SevenNet-l3i5+D3(BJ) (machine-learned potential) predicts that ordered In0.5Ga0.5N (space group P-4m2) has a volume of 13.5 Å3/atom.
DFT (PBE) gives CsCl-type RuAl a volume of 13.6 Å3/atom. As measured, it has a volume of 13.39 Å³/atom (diffraction).
Tersoff (force field) gives ordered Si0.125Ge0.875 (space group P-43m) a volume of 22.3 Å3/atom.
RPBE predicts that KHF2 (space group I4/mcm) has a volume of 15.8 Å3/atom. Experiment gives it a volume of 13.68 Å³/atom (diffraction).
MACE-MPA-0+D3(BJ) (machine-learned potential) predicts that 1T-SnSe2 (space group P-3m1) has a volume of 25.8 Å3/atom. Measurements on it find a volume of 25.64 Å³/atom (diffraction).
DFT (PBE) predicts that HfO2 (space group P42/nmc) has a volume of 11.4 Å3/atom. In the lab, HfO2 (P21/c) shows a volume of 11.53 Å³/atom (diffraction).
DFT (PBEsol) gives HfZrTi2O8 (space group Amm2) a volume of 10.3 Å3/atom.
SevenNet-0 (machine-learned potential) predicts that marcasite FeTe2 (space group Pnnm) has a volume of 21.3 Å3/atom. Experimentally, it has a volume of 21.44 Å³/atom (diffraction).
DFT (PBEsol) predicts that Au2Pb (space group I41/amd) has a volume of 21.0 Å3/atom. When Au2Pb (Fd-3m) is measured, the volume is 20.75 Å³/atom (diffraction).
DFT (r2SCAN) predicts that CdAl2S4 (space group C2) has a volume of 22.7 Å3/atom. In the lab, CdAl2S4 (I-4) shows a volume of 22.82 Å³/atom (diffraction).
DFT (LDA) gives SnSSe (space group C2/m) a volume of 23.1 Å3/atom.
DFT (LDA) gives Y2ScInN4 (space group R-3m) a volume of 12.7 Å3/atom.